Simulation summary

* FeSe [Cmme]: rev-vdW-DF2 unit-cell edge length a 5.086 angstrom, length of lattice vector b 5.179 angstrom, cell parameter along the c axis 5.569 angstrom, theoretical density 6.104 g/cc, mean nearest-neighbour (NN) spacing 2.331 angstrom, shortest Se–X distance (X in the first shell) 2.331 angstrom [experiment: a = 5.309, b = 5.331, c = 5.487 Å (50 K, neutron powder diffraction, on the paper's own axes); FeSe (P4/nmm): density = 6.7 g/cm³ (300 K)]
* hexagonal RbC₈ [P6/mmm], uniaxially strained by -1% along [0001]: DFT (LDA) unit-cell edge length a 4.934 angstrom, cell parameter along the c axis 5.454 angstrom, theoretical density 2.621 g/cc, mean nearest-neighbour (NN) spacing 1.608 angstrom, shortest C–X distance (X in the first shell) 1.424 angstrom, longest C bond length in the first coordination shell 1.425 angstrom
* rhombohedral NiPt₂CoSi₂ [R3̄m]: DFT (LDA) unit-cell edge length a 3.600 angstrom, cell parameter along the c axis 22.38 angstrom, theoretical density 11.18 g/cc, mean nearest-neighbour (NN) spacing 2.414 angstrom
* tetragonal Mn₆Dy₃Si₂ [I4̄2m]: DFT-PBE unit-cell edge length a 8.966 angstrom, cell parameter along the c axis 9.055 angstrom
* orthorhombic FeMgO₂ [Pmmm], +0.5% (001) biaxial strain: DFT-PBE unit-cell edge length a 2.986 angstrom, length of lattice vector b 3.111 angstrom, cell parameter along the c axis 4.266 angstrom, theoretical density 4.699 g/cc, mean nearest-neighbour (NN) spacing 2.133 angstrom, shortest O–X distance (X in the first shell) 2.133 angstrom
* CuAlTi2O6 [R3]: DFT-PBE unit-cell edge length a 5.054 angstrom, cell parameter along the c axis 13.63 angstrom, theoretical density 4.664 g/cc, mean nearest-neighbour (NN) spacing 1.909 angstrom, shortest Al–X distance (X in the first shell) 1.910 angstrom, longest Al bond length in the first coordination shell 1.991 angstrom
* monoclinic ordered Ge₀.₂₅Si₀.₇₅O₂ [P2/m]: DFT-PBE unit-cell edge length a 4.303 angstrom, length of lattice vector b 2.757 angstrom, cell parameter along the c axis 8.631 angstrom, theoretical density 4.621 g/cc, mean nearest-neighbour (NN) spacing 1.809 angstrom, conventional unit cell angle β 90.23 degrees
* TiNbO4 [I-4m2], +1.2% biaxial strain in the (001) plane: DFT-PBEsol unit-cell edge length a 3.948 angstrom, cell parameter along the c axis 9.364 angstrom, theoretical density 4.660 g/cc, mean nearest-neighbour (NN) spacing 2.002 angstrom, shortest O–X distance (X in the first shell) 2.002 angstrom, longest O bond length in the first coordination shell 2.004 angstrom